DFT results

PET-OMat-S (machine-learned potential) run on tetragonal Zr5Co (space group No. 123) finished: bulk elastic modulus = 95 GPa
r²SCAN run on tetragonal MgNiO2 (space group No. 141), -1% biaxial strain parallel to (001) (remark: not the ground state) finished: net spin moment = 0.50 μB per atom
PET-OMAD-S (machine-learned potential) run on trigonal TaV3C2N2 (space group No. 156) finished: bulk elastic modulus = 307 GPa
DFT-LDA run on tetragonal rubidium aluminate (space group No. 122) finished: harmonic average of the effective mass of holes over crystal directions = 1.686 m_0
HISS run on rhombohedral CrMo3Ru2 (space group No. 166), -1.2% biaxial strain parallel to (11-20) finished: mean atomic volume = 14.0 Å^3/atom
N12 run on rhombohedral Pd3IrGeSi3 (space group No. 146) finished: mean atomic volume = 14.0 Å^3/atom
optPBE-vdW run on cubic Ta3Pd (space group No. 223) finished: lowest optical phonon frequency at Γ (imaginary shown as negative) = 76.74 cm^-1
mTASK run on orthorhombic ordered GaP0.4Sb0.6 (space group No. 44) finished: calculated band gap = 0.96 eV; vs experimental value: GaP0.4Sb0.6 (alloy, zinc blende, F-43m): band gap = 1.04 eV (film, 300 K, spectroscopic ellipsometry)
HSE run on triclinic YIn2ScO6 (space group No. 1) finished: calculated lowest direct band-gap energy E_dir = 4.186 eV
SevenNet-0 (machine-learned potential) run on hexagonal ZrNbAlC (space group No. 187) finished: shear modulus (VRH average) = 49.41 GPa, Hill-averaged Young's modulus = 132.6 GPa, energy relative to the P63mc phase = -6.84 meV atom⁻¹, Poisson's ratio from the Hill-averaged bulk and shear moduli = 0.342, polycrystalline longitudinal sound velocity = 5.981 km s⁻¹, transverse sound velocity vt of the polycrystalline aggregate = 2.931 km s⁻¹
GGA-PBEsol run on MgZnSiO4 (space group Cmc21) finished: static k value = 16.2
GGA-PBEsol run on monoclinic Zn2Sb2O7 (space group No. 15) finished: electron effective mass = 0.27 m_0
MACE-MPA-0 (machine-learned potential) run on A15 Ta3Au, +0.5% biaxial strain parallel to (001) finished: mean atomic volume = 17.5 Å^3/atom; vs experimental value: unstrained Ta3Au (Pm-3n): volume = 17.78 Å³/atom (diffraction)
rVV10 run on monoclinic AuPS2 (space group No. 8), uniaxial strain ε = +0.8% along [001] finished: mean atomic volume = 22.6 Å^3/atom
GGA-PBEsol run on rhombohedral NaLiSn2Br6 (space group No. 146) (remark: without LO-TO splitting) finished: ω_max(Γ) = 211 cm^-1
WC run on orthorhombic Ti3Ru4Ta (space group No. 47) finished: density of states within about 0.2 eV of the Fermi energy = 0.470 states/eV per atom
GGA-PBEsol run on tetragonal Ti3Pt2Ga (space group No. 123) finished: resistivity ρ at 300 K = 26.7 micro-ohm cm
HISS run on monoclinic TiAl2 (space group No. 11) finished: density of states within about 0.2 eV of the Fermi energy = 0.380 states/eV per atom
DFT-LDA run on orthorhombic strontium stannate (space group No. 63), uniaxial strain ε = -0.8% along [100] finished: calculated band gap = 2.41 eV; vs experimental value: unstrained SrSnO3 (Pnma): band gap = 4.1 eV
TASK run on rhombohedral RbSr2O6I (space group No. 148) finished: harmonic average of the effective mass of holes over crystal directions = 3.022 m_0
r²SCAN run on MgSO4 (space group Cmcm) finished: density = 3.055 g cm⁻³, nearest-neighbor distance averaged over all atoms = 1.558 Å, cell length a = 5.171 Å, b = 7.875 Å, unit-cell parameter c = 6.426 Å, avg. distance from S to its 4 NNs = 1.473 Å; vs experimental value: density = 2.93 g/cm³, a = 5.169, b = 7.868, c = 6.467 Å (4 K, diffraction, on the paper's own axes)
SOGGA11 run on cubic IrPTe (space group No. 198) finished: harmonic average of the effective mass of holes over crystal directions = 0.334 m_0, shear modulus (VRH average) = 110.2 GPa, Hill-averaged Young's modulus = 275.9 GPa, single-crystal elastic constant C11 = 379.3 GPa, single-crystal elastic constant C12 = 88.23 GPa
HSE run on orthorhombic La3YS4 (space group No. 65) finished: calculated band gap = 0.00 eV
MS-B86bl run on tetragonal Cu2IrZn (space group No. 123) finished: calculated band gap = 0.00 eV
HSE run on orthorhombic Ca4TeSeF4 (space group No. 65) finished: lowest optical phonon frequency at Γ (imaginary shown as negative) = 73.25 cm^-1
BEEF-vdW run on GeBi4STe6 (space group P-3m1) finished: electron effective mass = 0.22 m_0
r2SCAN+SOC run on orthorhombic Ti3Rh (space group No. 63) finished: enthalpy of formation = -0.47 eV atom⁻¹
MACE-MPA-0+D3(BJ) (machine-learned potential) run on tetragonal yttrium tantalate (space group No. 125) (remark: without LO-TO splitting) finished: ω_max(Γ) = 786 cm^-1; vs experimental value: YTaO4 (M fergusonite (monoclinic)): highest zone-centre phonon = 825 cm⁻¹ (Raman-active modes only, Raman spectroscopy)
GGA-PBEsol run on tetragonal CaPtN (space group No. 131), +4.5% biaxial strain parallel to (110) (remark: without LO-TO splitting) finished: ω_max(Γ) = 883 cm^-1
r²SCAN run on RbKHgP (space group P63mc) finished: enthalpy of formation = -0.19 eV atom⁻¹
GGA-PBEsol run on GaAl2BN4 (space group I-42m), -3% biaxial strain in the (001) plane, other dimensions held finished: lowest optical phonon frequency at Γ (imaginary shown as negative) = 263.6 cm^-1, mean high-frequency relative permittivity = 5.087, long-wavelength index of refraction (isotropic average) = 2.255, Δn (ne − no) = -0.045
r²SCAN run on rhombohedral Li3NbS3Te (space group No. 160), +1% biaxial strain parallel to (0001) finished: static k value = 4.4